DFT results

GFN1-xTB (tight binding) gives trigonal Ge$_{5}$Sn$_{3}$ [P3m1, trigonal] (-0.5% isotropic strain within the (0001) plane) a volume per atom of 27 Å^3/atom. DFT (PBEsol) predicts that Ba2Mn2OSe2F2 [I4/mmm] (spins alternating (101) planes) has a volume per atom of 19 Å^3/atom. DFT-LDA gives CdAl2 [P-3m1] a D(E) averaged from about 0.2 eV below to about 0.2 eV above E$_{F}$ of 0.339 states/eV per atom, a mean carrier speed at the Fermi energy of 12.26 10⁵ m/s, an arithmetic mean of the Voigt and Reuss shear moduli of 15.30 GPa, a VRH-averaged elastic modulus E of 43.05 GPa, a stiffness matrix element C11 of 112.7 GPa and a stiffness matrix element C12 of 66.80 GPa. DFT (r2SCAN) gives Ruddlesden-Popper MnO$_{4}$Sr$_{2}$ (-2% strain applied along the [110] axis) a direction-averaged hole mass m$_{h}$ (harmonic mean) of 1.952 m0, a highest spin magnetic moment among all atomic sites of 2.717 μB, an elastic strain energy of 4.228 meV per atom and a uniaxial stress (tension positive) of -5.130 GPa. Measurements on unstrained MnO4Sr2 (K2NiF4 type, I4/mmm) find an ordered moment of 2.42 μB (for Mn, along c, neutron diffraction). HSE06@PBE gives tetragonal O$_{8}$SiSnZn$_{4}$ [I$\bar{4}$, tetragonal] (-1.5% (110) biaxial strain, out-of-plane dimension fixed) a theoretical electronic band gap of 3.7 eV. DFT (r2SCAN) gives monoclinic Ge$_{3}$S$_{3}$Sb$_{2}$Te$_{3}$ [Cm, monoclinic] (+1.5% isotropic strain within the (100) plane) a first-shell Te bond distance (max.) of 3.396 Å and a strain component in the direction normal to (100) of -0.950 %. DFT (PBEsol) predicts that Li2MnF6 [P42/mnm] (-0.8% biaxial strain in the (001) plane) has a volume per atom of 10 Å^3/atom. In the lab, unstrained Li2MnF6 (P-3m1) shows a volume of 10.44 Å³/atom (diffraction). DFT (PBEsol) gives potarite (HgPd) [P4/mmm, tetragonal] (remark: doubtful: it includes the strain energy of another functional's geometry) a formation energy of -0.2 eV atom⁻¹. Measurements on it find a formation enthalpy of -11.3 kcal/mol. hybrid DFT (HSE06) predicts that rhombohedral Fe$_{3}$O$_{6}$S [R3, rhombohedral] has a total magnetic moment per atom of 0.4 μ_B/atom. DFT (r2SCAN) predicts that tetragonal Mn$_{6}$N$_{2}$PdRu [P4/mmm, tetragonal] has a total magnetic moment per atom of 2.0 μ_B/atom. HSEsol gives rhombohedral LaO$_{6}$Pb$_{2}$Ta [R3, rhombohedral] a theoretical electronic band gap of 3.3 eV. optB86b-vdW predicts that ruthenium metal (+1.5% isotropic strain within the (0001) plane) has a D(E) averaged from about 0.2 eV below to about 0.2 eV above E$_{F}$ of 0.805 states/eV per atom, a mean carrier speed at the Fermi energy of 6.702 10⁵ m/s, an elastic strain energy of 12.02 meV per atom and a mean biaxial stress (tension positive) of 9.295 GPa. revPBE predicts that LiCrAsBr [P3m1] has an electron band mass of 0.99 m0. DFT (PBEsol) gives tetragonal perovskite monostrontium ruthenate [I4/mcm, tetragonal] (-0.8% isotropic strain within the (100) plane) a total magnetic moment per atom of 0.3 μ_B/atom. Measurements on unstrained SrRuO3 (perovskite) find a saturation moment per atom of 0.32 μB (approximate, ground state). DFT (PBEsol) predicts that NaPd2O3 [R-3m] (remark: doubtful: the gap is so narrow that the bands may be crossed or inverted) has a theoretical direct band gap of 0.338 eV. DFT (PBEsol) predicts that orthorhombic N$_{6}$Nb$_{5}$Ta [Pmm2, orthorhombic] has a first-shell Ta bond distance (max.) of 2.210 Å. DFT (PBE) gives trigonal AlCu$_{2}$InO$_{4}$ [P$\bar{3}$m1, trigonal] an electron band mass of 0.54 m0. DFT (PBEsol) predicts that orthorhombic LiS$_{2}$Sb [Pmmm, orthorhombic] (at 2 GPa) has a cell length a of 3.411 Å, a b-axis length of 3.552 Å, a cell parameter along the c axis of 6.944 Å, a ρ of 3.806 g/cc, a mean nearest-neighbour (NN) spacing of 2.410 Å and a minimum first-shell coordination distance d$_{min}$ of Li of 2.361 Å. AM05 predicts that HfZrO4 [Pc] (+2% uniaxial strain along [010]) has a theoretical electronic band gap of 3.9 eV. PBE+D3(BJ) predicts that hexagonal BiS$_{4}$V [P$\bar{6}$m2, hexagonal] (ferromagnetic (0001) sheets with alternating magnetization) has a ρ of 5.345 g/cc and a mean nearest-neighbour (NN) spacing of 2.569 Å. DFT (PBEsol) gives C15 Al$_{2}$Sc [Fd$\bar{3}$m, cubic] a D(E) averaged from about 0.2 eV below to about 0.2 eV above E$_{F}$ of 0.606 states/eV per atom and a melting temperature T$_{m}$ of 1648 K. Experimentally, it has a melting point of 1693 K. WC predicts that cubic MnRh$_{2}$Ti [Fm$\bar{3}$m, cubic] has a total magnetic moment per atom of 1.2 μ_B/atom. PET-OMat-S (machine-learned potential) predicts that orthorhombic MoW [Cmmm, orthorhombic] (+2% isotropic strain within the (010) plane) has a softest optical mode frequency at q = 0 (negative if unstable) of 118.2 cm⁻¹. MACE-MPA-0 (machine-learned potential) predicts that Cu2ZnSnSe4 [I-42m] (at 4 GPa) (remark: without LO-TO splitting) has a highest-frequency Γ mode without LO–TO splitting of 231 cm⁻¹. Experimentally, Cu2ZnSnSe4 (I-4) at ambient pressure has a highest zone-centre phonon of 236 cm⁻¹ (powder, Raman). DFT (PBEsol) gives trigonal Mg$_{2}$O$_{3}$Zn [P3m1, trigonal] (-1.6% isotropic strain within the (0001) plane) an electron band mass of 0.29 m0. PET-MAD-S 1.6 (machine-learned potential) predicts that tetragonal LuNaSSe [I4$_{1}$md, tetragonal] has a volume per atom of 22 Å^3/atom. vdW-DF-cx gives monoclinic GaP$_{4}$Sc$_{3}$ [Cm, monoclinic] a theoretical direct band gap of 1.443 eV. DFT (PBE) gives a sheet of Zr2S3Se (on the lattice of Sn2S3Se) a valence band maximum below the vacuum level of 6.4 eV. DFT (PBEsol) gives rhombohedral GaInO$_{3}$ [R$\bar{3}$, rhombohedral] (+1.6% isotropic strain within the (0001) plane) a strain component in the direction normal to (0001) of -1.371 %. PET-OMat-S (machine-learned potential) gives rhombohedral Al$_{2}$LaN$_{4}$Sc [R$\bar{3}$m, rhombohedral] an arithmetic mean of the Voigt and Reuss shear moduli of 79.04 GPa, a VRH-averaged elastic modulus E of 205.7 GPa, a stiffness matrix element C11 of 280.4 GPa, a stiffness matrix element C12 of 121.9 GPa, a stiffness matrix element C13 of 85.93 GPa and a stiffness matrix element C33 of 417.1 GPa. DFT (r2SCAN) gives Ba2HfRuO6 [Fm-3m] (+1.5% uniaxial strain along [001]) a total magnetic moment per atom of 0.2 μ_B/atom. DFT (PBE) predicts that trigonal Cd$_{5}$S$_{5}$SeSn [P3m1, trigonal] (at 0.5 GPa) has a volume per atom of 28 Å^3/atom.